Calculated properties

DFT-r2SCAN predicts that Fe₂IrPd (P4/mmm) (-1.6% (001) biaxial strain) has a largest spin moment on one atom of 3.217 μB.

DFT-PBEsol gives AgCrS₂ (silver chromium disulfide) (R3m) (AFM, alternating (0001) planes) a largest spin moment on one atom of 2.806 μB and an energy relative to the ferromagnetic start of -8.42 meV per Cr atom. In experiments on AgCrS2 (R3m), the ordered moment is 2.66 μB (for Cr, at 1.5 K, by neutron diffraction, on a powder).

LDA+U gives Hf₂TiVO₈ (Cm) a largest spin moment on one atom of 1.030 μB.

DFT-r2SCAN predicts that CoZnO2 (P3m1) (remark: not the ground state) has a largest spin moment on one atom of 2.604 μB.

DFT-PBEsol predicts that RuFeAl₂ (P4/mmm) (at 2 GPa) (remark: doubtful) has a largest spin moment on one atom of 0.847 μB.

PBE+U predicts that CuMnSe2O6 (P21/c) has a largest spin moment on one atom of 4.590 μB.

PBE+D3(BJ) gives beta-titanium(III) bromide (+1.2% (0001) biaxial strain) a largest spin moment on one atom of 0.213 μB, an energy relative to the unstrained cell of 0.468 meV/atom and a mean in-plane stress, positive in tension of 0.329 GPa.

DFT-PBE gives AgInV₂O₆ (P4/mmm) (at 16 GPa) (remark: doubtful) a largest spin moment on one atom of 0.046 μB.